DFT results

| Formula | Symmetry | Case | Theory | Result | experiment |
|---|---|---|---|---|---|
| Zr2N | P-3m1, #164 | - | HSE12s+SOC | DOS within ~0.2 eV of EF 0.751 states/eV per atom; Fermi velocity averaged over the Fermi surface 3.044 10⁵ m/s | - |
| Ga3AlN3As | Pm | - | MACE-MPA-0 (machine-learned potential) | mean atomic volume 14 Å^3/atom | - |
| CuTlO2 | R-3m, #166 | - | AM05 | mean atomic volume 15 Å^3/atom | - |
| Cs3Rb5Se4 | Pm | - | PBEsol | lowest optical phonon frequency at Γ (imaginary shown as negative) 21.57 cm^-1; relative permittivity εr (electronic contribution, averaged over directions) 4.023; long-wavelength index of refraction (isotropic average) 2.006 | - |
| MgSnN2 | I4_1/amd, #141 | - | HSE06 | calculated direct band gap 3.213 eV; directionally averaged hole effective mass (harmonic mean) 0.814 m0; Voigt–Reuss–Hill shear modulus 135.8 GPa; Hill Young's modulus EH 324.3 GPa; elastic modulus C11 318.8 GPa; elastic modulus C12 113.3 GPa | MgSnN2 (alloy, Fm-3m): band gap 2.3 eV |
| Nb2C | Pnnm | - | rev-vdW-DF2 | DOS within ~0.2 eV of EF 0.452 states/eV per atom; energy per atom referenced to the P-3m1 structure -10.58 meV/atom | - |
| HgPbS2 | P-4m2 | - | AM05 | electron band mass 0.28 m0 | - |
| TiPtCu | P4/nmm, #129 | same cell size and shape as TiPtAu | PBEsol | ρλ product along [001] 24.00 10⁻¹⁶ Ω m² | - |